orthorhombic Sn2Mg2S3Se (#25) | HSE | calculated smallest direct gap: 0.813 eV
CrTe2 (Pa-3) | r²SCAN+rVV10 | density of states within about 0.4 eV of the Fermi level: 0.647 states/eV per atom | spin polarisation near the Fermi level: 7.12 % | largest spin moment on one atom: 3.369 μB
3R-NbS2, (0001)-plane biaxial strain: +1% | PBEsol+DMFT | largest lasting moment of a d shell in the paramagnet: 0.273 μB | largest instantaneous moment of a d shell: 1.691 μB | mass enhancement of the quasiparticles: 1.202
triclinic MgCdZnSe3 (#1) | r²SCAN | calculated band gap: 1.98 eV
rhombohedral PSeCl (#160) | r²SCAN+D3(BJ) | volume: 22.1 Å³ per atom
rhombohedral Mg2Ga3AlO8 (#160) | r²SCAN+rVV10 (remark: doubtful: it includes the strain energy of another functional's geometry) | formation energy: -2.61 eV per atom
LiTiNO (Pmmn) | GGA-PBEsol | calculated band gap: 1.05 eV
orthorhombic Hf3ZrCN3 (#71) | GGA-PBEsol | density of states within about 0.2 eV of the Fermi level: 0.263 states/eV per atom | shear modulus (Hill average): 179.6 GPa | Young's modulus (Hill average): 441.4 GPa | Poisson's ratio (Hill average): 0.229 | longitudinal speed of sound in a polycrystal: 6.510 km/s | transverse speed of sound in a polycrystal: 3.860 km/s
orthorhombic GaAl2N3 (#44) | GGA-PBEsol | shear modulus (Hill average): 114.8 GPa | Young's modulus (Hill average): 288.4 GPa | Poisson's ratio (Hill average): 0.257 | Vickers hardness (empirical estimate): 17.33 GPa | longitudinal speed of sound in a polycrystal: 9.072 km/s
tetragonal Nb3Mo5 (#115) | r²SCAN+SOC | density of states within about 0.2 eV of the Fermi level: 0.523 states/eV per atom
Ca3W2O9 (R-3m) | PBEsol+D3(BJ) | calculated smallest direct gap: 2.429 eV
tetragonal PdNi2Ga (#123), same cell size and shape as PdNi2Al | rMS-RPBEl | density of states within about 0.2 eV of the Fermi level: 0.572 states/eV per atom | mean Fermi velocity: 3.150 10⁵ m/s | spin polarisation near the Fermi level: -61.92 % | largest spin moment on one atom: 0.465 μB
tetragonal Cu3Sc (#139) | vdW-DF-cx | volume: 13.8 Å³ per atom
RbMgAgTe2 (I-4m2), -0.5% uniaxial strain along [001] | r²SCAN | mean transverse strain: 0.101 %
monoclinic InGa3BAs5 (#8) | r²SCAN | mean electron effective mass: 0.08 electron masses
bct Sn (#139) | DFT-LDA | volume: 25.5 Å³ per atom [experiment: volume = 29.51 Å³/atom (diffraction)]
Cd6SSeTe4 (P3m1) | BEEF-vdW (remark: doubtful: it includes the strain energy of another functional's geometry) | formation energy: -0.48 eV per atom
tetragonal SrCaTe6 (#81) | GGA-PBEsol | mean electron effective mass: 0.17 electron masses
Rb2CsTcO4 (I-4) | HSE | volume: 23.0 Å³ per atom
tetragonal Sc2HfMn (#123) | GGA-PBEsol (remark: without LO-TO splitting) | highest zone-center phonon frequency: 218 cm⁻¹
Ge7Sn (Cm) | SevenNet-0 (machine-learned potential) (remark: without LO-TO splitting) | highest zone-center phonon frequency: 204 cm⁻¹ [experiment: Ge0.875Sn0.125 (alloy, diamond cubic, biaxially strained, Fd-3m): highest zone-centre phonon = 295 cm⁻¹ (film, 125 K, Raman spectroscopy)]
3R-MoSe2, +0.75% uniaxial deformation along [11-20] | PET-OMAD-S+D3(BJ) (machine-learned potential) | volume: 18.7 Å³ per atom
rhombohedral Cd6ZnS7 (#160) | GGA-PBEsol | elastic Debye temperature: 230.3 K
Cu3MoAs2 (P-4m2) | HSE | bulk modulus: 129 GPa
trigonal InSbTeO6 (#149) | MACE-MPA-0 (machine-learned potential) | shear modulus (Hill average): 29.98 GPa | Young's modulus (Hill average): 78.61 GPa | elastic constant C11: 185.4 GPa | elastic constant C12: 91.64 GPa | elastic constant C13: 40.46 GPa | elastic constant C33: 54.71 GPa
YSc2In2N5 (Cm), +1.5% biaxial strain in the (001) plane | GGA-PBEsol | static dielectric constant: 60.1
rhombohedral As (#166) | r²SCAN+D3(BJ) | density: 4.268 g/cm³ | mean distance to the nearest neighbour: 2.434 Å | lattice constant a: 8.481 Å | lattice constant c: 11.23 Å | mean distance from the As site to its 3 nearest neighbours: 2.434 Å [experiment: As (grey, R-3m): density = 5.727 g/cm³ (298 K)]
hexagonal Ca3SeC3 (#187), -2.25% uniaxial deformation along [0001], cell otherwise fixed | SevenNet-l3i5 (machine-learned potential) (remark: without LO-TO splitting) | highest zone-center phonon frequency: 1758 cm⁻¹
Ni6HfAl (P-6m2) | r²SCAN (remark: without LO-TO splitting) | highest zone-center phonon frequency: 309 cm⁻¹
monoclinic CsC2O2 (#12) | GGA-PBEsol | lattice constant a: 11.18 Å | lattice constant b: 6.990 Å | lattice constant c: 4.783 Å | density: 3.356 g/cm³ | mean distance to the nearest neighbour: 1.608 Å | β of the conventional cell: 90.69 ° [experiment: a = 11.177, b = 7.045, c = 4.742 Å (295 K, X-ray powder diffraction, on the paper's own axes)]
monoclinic NiAl2S4 (#12) | HSE | calculated band gap: 2.44 eV
NbRu2Pt (P4/mmm), +1.12% shear strain between [100] and [001] | LAK | density of states within about 0.2 eV of the Fermi level: 0.715 states/eV per atom | mean Fermi velocity: 4.776 10⁵ m/s | energy relative to the unstrained cell: 1.144 meV/atom | shear stress: 2.176 GPa